Simulation summary

formula  space group  system  method  remark  result  measured
niobium selenide (NbSe2)  -  isolated sheet, ε_yy = +2.4%, other strain components zero, y in-plane and ⊥ shortest lattice vector  rSCAN  -  density of states within about 0.2 eV of the Fermi level 0.878 states/eV per atom  -
ilmenite-type NiMnO3  -  -1.6% equibiaxial strain in (11-20)  PBEsol  -  largest spin moment on one atom 2.415 μB; energy relative to the unstrained cell 5.841 meV/atom; mean in-plane stress, positive in tension -6.254 GPa  unstrained NiMnO3 (R-3): ordered moment 2.2 μB (for Mn, neutron diffraction)
α-BiB3O6  -  -  PBE  -  longest distance from B to its first shell of neighbours 1.506 Å  -
W3MoS8  Imm2  -  LDA  -  computed band gap 0.88 eV  Mo0.25W0.75S2 (alloy, P63/mmc): band gap 2.27 eV (1 layer, 300 K, scanning tunnelling spectroscopy)
cinnabar HgTe  -  1 GPa  r²SCAN  without LO-TO splitting  highest zone-center phonon 172 cm-1  HgTe (zinc blende, F-43m): highest zone-centre phonon 116 cm⁻¹ (film, 1.5 K, resonant Raman scattering)
hexagonal lutetium indium gallium oxide (LuIn2GaO6)  P-6m2  -  PBE  -  bulk modulus 148 GPa  -
tetragonal Na-Pd-Ga compound NaPdGa6  P4/mmm  -  MS2  -  computed band gap 0.00 eV  -
orthorhombic silver copper oxide (AgCu3O2)  Cmce  -1% equibiaxial strain in (001)  PBE  -  electron effective mass 1.37 m_e  -
Na4SnS4  P-421c  -2% uniaxial strain along [110]  HSE06@PBE  -  computed smallest direct gap 3.034 eV  -
cubic Zr-Hg compound ZrHg3  Pm-3m  -  PBEsol  -  volume 20.9 Å³/atom  volume 20.79 Å³/atom (diffraction)
trigonal palladium platinum telluride (PdPtTe2)  P-3m1  4 GPa  SevenNet-0 (machine-learned potential)  -  volume 21.6 Å³/atom  -
BN  -  isolated sheet  PBEsol  -  lattice constant a 2.504 Å; mean distance to the nearest neighbour 1.445 Å; height between the outermost atoms 0.000 Å; shortest distance from N to its first shell of neighbours 1.445 Å; longest distance from N to its first shell of neighbours 1.445 Å  -